Simulation summary

When InSb (zincblende, F-43m) is measured, the formation enthalpy is -30.5 kJ/mol (300 K). Calculations on InSb (space group Pmma) with r2SCAN+rVV10 yield an E_form of -0.06 eV per atom. Calculations on B3O3N (space group #8) with r²SCAN yield a magnetization M of 0.00 μB/atom. With HSE, we obtain for V2NaO4 (space group #62) a calculated energy band gap of 0.00 eV. Calculations on Os5Mo2Th3 (space group #123) with r²SCAN yield a V/N of 19.1 Å3/atom. In the lab, MnO2 (P42/mnm) shows an ordered moment of 2.34 μB (rutile, for Mn, neutron scattering). With r²SCAN, we obtain for β-MnO2 (space group #136) a largest atomic magnetic moment of 2.39 μ_B, a magnetic polarization J of 0.00 T and an energy advantage of parallel spin alignment over the best alternative arrangement of -59 meV per magnetic atom. Calculations on MoSi3 (space group #11) with r²SCAN yield an E_form of -0.24 eV per atom. Calculations on the (112) surface of Mn4Ir2Zn2C (space group P4/mmm) with r²SCAN yield a γ_surf of 1.98 J m⁻². Calculations on Be4ScC2N (space group #160) with r²SCAN yield a density of 3.11 g/cm^3, a formation energy with respect to competing phases of 53 meV/atom and an E_coh per atom of 5.61 eV per atom. With r²SCAN, we obtain for RhCoMnSi (space group #216) a B0 of 223 GPa. With r²SCAN, we obtain for GaAgSiO5 (space group #1) a largest atomic magnetic moment of 0.56 μ_B, a magnetic polarization J of 0.00 T, a magnitude of the spin polarization at the Fermi level of 87 % and an energy advantage of parallel spin alignment over the best alternative arrangement of -14 meV per magnetic atom. With r²SCAN, we obtain for MgFeRuSi (space group F-43m) an E_form of -0.14 eV per atom. With r2SCAN+rVV10, we obtain for Nb7Ta8CrS8 (space group #99) an E_form of -0.75 eV per atom.